DFT results

| crystal | symmetry | case | observed | method | remark | computed VBM–CBM gap [eV] |
|---|---|---|---|---|---|---|
| 1T-SnSSe | - | two-dimensional crystal, 4 layers | SnSSe (alloy, P-3m1): band gap 1.59 eV (nanostructure, diffuse reflectance) | LDA | - | 0.25 |
| GaAlB2N4 | #8 | (0 1 0) slab, 5.7 Å film | - | PBE | - | 2.54 |
| PtNiGeSi | #31 | (1 0 0) slab, 5.4 Å film | - | PBE | - | 0.00 |
| ilmenite-type zinc metatitanate | - | (0001) slab, 9.2 Å film | bulk ZnTiO3 (R-3): band gap 3.1 eV | PBEsol | - | 3.18 |
| Al2TeSe | R3m | sheet, 2 layers | - | LDA | - | 1.22 |
| In2GaAlN4 | Cm | (010) surface, 8.4 Å film | - | HSE06@PBE | - | 1.82 |
| MoSi | #187 | - | - | PBE | - | 0.00 |
| MnZnBr4 | #10 | two-dimensional crystal, 2 layers | - | HSE06 | - | 3.70 |
| Rb2S3 | Cmc21 | - | - | HSE06@PBE | - | 2.32 |
| TaAs2 | C2/m | (110) surface, 9.5 Å film | - | HSE06 | - | 0.00 |
| Hf3SnO8 | #42 | - | - | r2SCAN | doubtful: the cell's symmetry or starting geometry may have kept it from a lower structure | 4.41 |
| Zn2GeP2Cl2 | C2 | sheet, 1 layer | - | HSE06@PBE | - | 1.88 |